hexagonal La2O3 in P-3m1, +1.5% uniaxial strain along [1-100] by GW (G₀W₀@PBE) → theoretical minimum direct energy gap 5.521 eV [expt.: La2O3 (C-form, Ia-3): optical gap = 5.6 eV (film, onset of strong absorption, UV absorption edge)]
BaCaRu2O6 in Imm2 by MACE-MPA-0 (machine-learned potential) → min. optical phonon freq. at Γ (imag. as negative) -82.03 cm^-1
3C-silicon carbide by PBEsol+D3 (remark: without LO-TO splitting) → highest-frequency Γ mode without LO–TO splitting 812 cm^-1 [expt.: highest zone-centre phonon = 797.5 cm⁻¹ (3C (zinc blende), 292 K, FTIR reflectance)]
AuAg2PdIn in R3m, -3.6% biaxial strain in the (0001) plane by r2SCAN → near-Fermi-level density of states (DOS, window half-width ≈ 0.2 eV) 0.287 states/eV per atom, energy difference ΔE with respect to the unstrained lattice 17.80 meV per atom, average in-plane stress (tensile positive) -5.282 GPa
LiGaSTe in P3m1 by PBE → near-Fermi-level density of states (DOS, window half-width ≈ 0.2 eV) 0.243 states/eV per atom, average v_F 4.775 10⁵ m/s
Mo2ZrSe6, two-dimensional structure by PBEsol → E_form -0.76 eV/atom
HScO2 in Pa-3 by PBEsol → theoretical band gap 4.02 eV
kesterite CZTSe by PBE → cell volume per atom 24.0 A^3/atom [expt.: Cu2ZnSnSe4 (I-42m): volume = 22.93 Å³/atom (diffraction)]